Calculated properties

When Ba₄Hf₃TiO₁₂ [Amm2] is calculated with Meep, on r2SCAN with the gap of HSE06, the flat-lens zone efficiency at λ = 532 nm is 30.1 %.
We ran DFT-r2SCAN on dihafnium nitride [Pnnm] and found that its E_form is -1.35 eV/atom.
When FeBe₅ [F4̄3m] is calculated with DFT-r2SCAN, the volume is 8.4 A^3/atom.
When LaPdO3 [Pnma] is calculated with DFT-r2SCAN, the superconducting gap variation over the Fermi surface (r2SCAN) is 56 %, the ξ_clean (r²SCAN) is 30 nm, the clean-limit London penetration depth (r2SCAN) is 83 nm, the electron–phonon coupling constant times mean square phonon energy in r2SCAN is 765 meV², the r2SCAN logarithmically averaged phonon energy ħω_log is 14.3 meV and the thermodynamic critical field Hc at 0 K is 100 mT.
We ran HSE06 with spin-orbit coupling on Mg2HgTe3 [Cc] and found that its Eg (HSE06+SOC) is 1.74 eV.
When the (011̄1) surface of tricalcium dibismuthide [P3̄m1] is calculated with r2SCAN+rVV10, the γ_surf is 0.54 J/m2.
We ran DFT-PBEsol on LiCu₂Ge [Fm3̄m] (wavelength: 633, thickness: 10) and found that its variation of reflectance R with polarisation at 633 nm is 0 points and its redness minus yellowness (a* − b*) is 19.2.
When chalcopyrite copper gallium ditelluride (temperature: 300) is calculated with r2SCAN+rVV10, the LTC in the direction of easiest heat flow at room temperature from the phonon Boltzmann equation at the r2SCAN level is 13.16 W/(m·K), the lattice contribution to the thermal conductivity at room temperature (directional average, single isotope per element, r2SCAN + BTE) is 13.41 W/(m·K), the relative weight of four-phonon processes in the scattering of heat-conducting phonons at room temperature (r2SCAN Boltzmann transport) is 16.0 %, the thermal-conductivity-weighted median phonon mean free path at room temperature from r2SCAN BTE calculations is 199.2 nm, the a-axis lattice thermal conductivity at room temperature (r2SCAN, phonon BTE) is 13.16 W/(m·K) and the κL along b at room temperature (r2SCAN, phonon BTE) is 13.16 W/(m·K). As measured, it has a thermal conductivity of 8 W/(m K) (polycrystal, 295 K, laser flash with Dulong-Petit heat capacity).
When Zn₂MnTa₂O₈ [C2/c] is calculated with DFT-r2SCAN, the net magnetic moment μ is 0.00 μB per atom.
We ran DFT-r2SCAN on the (211) surface of Hf4In5Al [P4/m] and found that its γ_surf is 1.25 J/m2.
When layered perovskite strontium pyroniobate [Cmc2₁] is calculated with r2SCANh, the net magnetic moment μ is 0.00 μB per atom.
When Fe3Ga4 [C2/m] is calculated with DFT-r2SCAN, the shear modulus is 67 GPa and the elastic modulus (E) is 170 GPa.
We ran DFT-r2SCAN on Sr₆HfO₈ [Fm3̄m] and found that its optical dielectric constant calculated with r2SCAN is 3.36.
We ran DFT-r2SCAN on the (510) surface of Ta₃Nb₇ [C2/m] and found that its γ_surf is 2.32 J/m2.
We ran r2SCAN+U+rVV10 on Mg₂MnF₆ [P3̄1m] and found that its E_form is -3.53 eV/atom.
We ran DFT-r2SCAN on AgAlO2 [Pna21] and found that its E_form is -2.10 eV/atom.